Computed values

Calculations on an isolated sheet of Zr3S2Se4 (space group C2/m, monoclinic) (2-layer stack) with LDA yield a theoretical energy band gap of 0.5 eV.

With r2SCAN, we obtain for Ca4GeTe4S (space group I4, tetragonal) a theoretical energy band gap of 2.0 eV.

With HSE06, we obtain for a (100) film of Y2Ge3N4O3 (about 8 Å thick (on the ordered crystal's own axes), with Sb for the outermost N) a theoretical energy band gap of 0.7 eV.

With rVV10, we obtain for an isolated sheet of SrThBr6 (space group Pmma, orthorhombic) (1 monolayer) a theoretical energy band gap of 2.3 eV.

Calculations on SnS (space group Cmc2_1, orthorhombic) with HSE06 yield a theoretical energy band gap of 1.4 eV. In the lab, SnS (orthorhombic, Pnma) shows a band gap of 1.1 eV (approximate).

With AM05, we obtain for Hf3Mn2Pd(101) surface (space group P4/mmm, tetragonal) (d_slab = 9.0 Å) a theoretical energy band gap of 0.0 eV.

With HSE06, we obtain for the (100) surface of SrS3 (space group P-421m) (16.6 Å film) a theoretical energy band gap of 2.4 eV.

With r2SCAN, we obtain for Na4SnSe4 (space group P-42_1c, tetragonal) a theoretical energy band gap of 2.0 eV. In experiments on Na4SnSe4 (tetragonal), the band gap is 2.17 eV (single crystal).

With HLE16, we obtain for the (010) surface of Ba2HgAsSb (space group P21/m) (4.7 Å film) a theoretical energy band gap of 1.5 eV.

Calculations on KHgS(001) surface (space group C2/m, monoclinic) (d_slab = 21.3 Å) with r²SCAN+rVV10 yield a theoretical energy band gap of 1.3 eV.

With HSE06, we obtain for Cs2TeCl4Br2 (space group I4/mmm, tetragonal) a theoretical energy band gap of 3.1 eV.

With PBEsol, we obtain for a (100) slab of CaRuSn (thickness t ≈ 9 Å (ordered-cell indices), Y substitution at the outermost Ca sites) a theoretical energy band gap of 0.0 eV.

Calculations on AuSb2F12 (space group P-1) with r²SCAN+D3(BJ) yield a theoretical energy band gap of 0.0 eV.

With HSE06, we obtain for a (010) slab of Ba3Au4 (roughly 12 angstroms thick) a theoretical energy band gap of 0.0 eV.

With WC, we obtain for AuInTe2 (space group I-42m) a theoretical energy band gap of 1.1 eV.

With HSE12s, we obtain for BaRh4Sn6 (space group I-42m, tetragonal) a theoretical energy band gap of 0.0 eV.

With r2SCAN, we obtain for Ca3La6B2CSn3 (space group C2/m) a theoretical energy band gap of 0.0 eV.

With revM06, we obtain for Th2Pb2IBr11 (space group P1, triclinic) a theoretical energy band gap of 5.5 eV.

With HSE06, we obtain for LaSc2Al2(100) surface (space group P4/mbm, tetragonal) (d_slab = 12.8 Å) a theoretical energy band gap of 0.0 eV.

Calculations on TaRu2In(110) surface (space group Fm-3m, cubic) (d_slab = 8.9 Å) with HSE06 yield a theoretical energy band gap of 0.0 eV.

Calculations on the (110) surface of KNa2Sb (space group Fm-3m) (8.2 Å film) with HISS yield a theoretical energy band gap of 0.9 eV. Measurements on bulk KNa2Sb (Fm-3m) find a band gap of 1.0 eV.

With HSEsol, we obtain for beta-Cu2V2O7 (remark: not the ground state) a theoretical energy band gap of 3.0 eV. When it is measured, the band gap is 1.91 eV (optical absorption edge).

With HISS, we obtain for Cd3Hg2S4Se (space group I-4m2, tetragonal) a theoretical energy band gap of 1.4 eV.

Calculations on Ba2Mg4Te5S (space group C2, monoclinic) with r2SCAN yield a theoretical energy band gap of 1.3 eV.